Simulation summary

HfO2(101) (space group P42/nmc, #137), 11.9 Å film
functional: LDA
computed band gap: 4.13 eV
measured: bulk HfO2 (P21/c): band gap 5.9 eV

IrCoSi2 (space group P21), (001) surface, 9.2 Å film
functional: PBEsol
work function: 4.73 eV

AlGa3As4 (space group Cm), (010) surface, 4.0 Å film
functional: PBEsol
electron affinity: 3.63 eV

MnCoPd2(110) (space group Pmmm, #47), 8.9 Å film
functional: PBE
mean distance to the nearest neighbour: 2.567 Å
distance between the film's outermost nuclei: 6.788 Å
shortest distance between two atoms: 2.398 Å